First-principles data

Within r2SCAN+U, Ba4Cu2O7 in P21/c is found to have an average volume per atom of 16.1 Å³ per atom.
BaAg2SiSe4 in I222 was studied in r2SCAN+rVV10, where its average volume per atom equals 25.8 Å³ per atom.
ordered MgSiAs1.5P0.5 in C2 was studied in r²SCAN, where its average volume per atom equals 22.7 Å³ per atom.
Mg4HgS5 in R3m was studied in r2SCAN+rVV10, where its average volume per atom equals 23.0 Å³ per atom.
Within r²SCAN, Sc9Sn3N2 in P-3m1 is found to have an average volume per atom of 19.2 Å³ per atom.
Within r²SCAN, Sr2CaIrO6 in Fm-3m is found to have an average volume per atom of 13.9 Å³ per atom.
Within r2SCAN+U+rVV10, MgNiF6 in R-3 is found to have an average volume per atom of 10.7 Å³ per atom.
PrRhGe3 in I4mm was studied in r²SCAN, where its average volume per atom equals 19.6 Å³ per atom.
DyAlCO in R-3m (nonmagnetic calculation) was studied in r²SCAN, where its average volume per atom equals 13.3 Å³ per atom.
cristobalite-type BPO4 in I-4 was studied in rev-vdW-DF2, where its average volume per atom equals 10.5 Å³ per atom. In experiments on it, the volume is 10.38 Å³/atom (diffraction).
In3Te in Imma was studied in r2SCAN+rVV10, where its average volume per atom equals 28.4 Å³ per atom.
MnNi6As in P4/mmm was studied in r²SCAN, where its average volume per atom equals 11.2 Å³ per atom.
Within r2SCANh, CaAlSiO4F in C2/c is found to have an average volume per atom of 10.7 Å³ per atom. Experimentally, it has a volume of 10.76 Å³/atom (diffraction).
Within r²SCAN, K3Y(BO3)2 in Pnnm is found to have an average volume per atom of 14.7 Å³ per atom.
Na2TeO3 in P21/c was studied in HSE, where its average volume per atom equals 14.7 Å³ per atom. Experiment gives it a volume of 14.67 Å³/atom (diffraction).
Within r²SCAN, CoTe in P63/mmc is found to have an average volume per atom of 18.7 Å³ per atom.
Within r²SCAN, Fe12SiB5 in Immm is found to have an average volume per atom of 9.7 Å³ per atom.
Y3NiZn3Ge2 in P-62m was studied in r²SCAN, where its average volume per atom equals 18.9 Å³ per atom.
BSe in R-3m was studied in r2SCAN+rVV10, where its average volume per atom equals 16.3 Å³ per atom.
SrAlGeH in P3m1 was studied in r²SCAN, where its average volume per atom equals 19.4 Å³ per atom.
Sc4As3S in Cmmm was studied in r2SCAN+rVV10, where its average volume per atom equals 19.6 Å³ per atom.
Sr2CuFeO3S in P4/nmm was studied in r²SCAN, where its average volume per atom equals 14.8 Å³ per atom.
Within r²SCAN, CdMoN2 in P63/mmc is found to have an average volume per atom of 11.2 Å³ per atom.
Ca4SiN4 in P21/c was studied in r²SCAN, where its average volume per atom equals 14.8 Å³ per atom. In the lab, it shows a volume of 15.05 Å³/atom (293 K, diffraction).